Simulation summary

a (001)-oriented TiW2 surface [#69] (film thickness 13.3 Å) was studied in PBEsol, where its surface energy γ equals 3.3 J m-2.
A (100) film of NaZnSb (about 11 Å thick, with In for the outermost Na) was studied in PBEsol, where its mean nearest-neighbour (NN) spacing equals 2.821 angstrom, its distance between the outermost atomic planes equals 9.421 angstrom and its separation between a replacement atom and the closest atom in the rest of the thin film equals 3.054 angstrom.
Within PBEsol, HfGeO4 [P2/c] is found to have a modulus of rigidity (Hill average) of 56.75 GPa, a Young's modulus (Voigt–Reuss–Hill average) of 154.3 GPa, a Γ-point frequency of the computational cell's topmost phonon branch of 840.1 cm⁻¹, a Hill-averaged Poisson ratio of 0.360, a polycrystalline longitudinal sound velocity of 5.997 km/s and a transverse acoustic velocity vT in polycrystalline form of 2.807 km/s.
Within PBE+D3(BJ), a (100)-oriented ordered In0.5Ga0.5P surface [#31] (film thickness 6.0 Å) is found to have a computed minimum direct energy gap of 0.658 eV. As measured, bulk In0.5Ga0.5P (alloy, F-43m) has a band gap of 1.9 eV (295 K).
WMoGe2Si2 [P1] was studied in revTPSS, where its density of states N(E) averaged over approximately EF ± 0.4 eV equals 0.184 states/eV per atom.
A neutral F interstitial in ordered MgTe0.5S0.5 [#115] (32-site supercell, all Δμ = 0 relative to the elemental phases) was studied in PET-MAD-S 1.6 (machine-learned potential), where its formation energy E_f equals -4.6 eV.
Within LDA, a 2D sheet of BN [#187] (thickness of 2 layers) (remark: doubtful) is found to have an electron affinity of 1.8 eV. Experimentally, BN (cubic, F-43m) has an electron affinity of -0.3 eV.
KAgCu6O4 [#166] was studied in MACE-MPA-0 (machine-learned potential) (remark: doubtful: it relaxed to a cell whose proportions differ from the given one's by over 8%), where its atomic volume equals 16 Å3/atom.
Within PET-MAD-S 1.6 (machine-learned potential), a (010)-oriented PtNiGe2 surface [#11] (film thickness 7.2 Å) is found to have a surface energy γ of 1.4 J m-2.
The (100) surface of umangite (Cu3Se2) (film thickness 12.5 Å) was studied in vdW-DF-C09 (remark: doubtful: it includes the strain energy of another functional's geometry), where its surface energy γ equals 1.4 J m-2.
Within r2SCAN, KSnAs [P63mc] is found to have a unit cell dimension a of 4.138 angstrom, a lattice constant c of 12.81 angstrom, a volumetric mass density of 4.067 g/cm3, a mean nearest-neighbour (NN) spacing of 2.921 angstrom and a smallest interatomic separation of 2.729 angstrom. When it is measured, a = 4.103, c = 12.845 Å.
Within revPBE+D3(BJ), SrCu2Ga [#166] is found to have a computed energy band gap of 0.0 eV.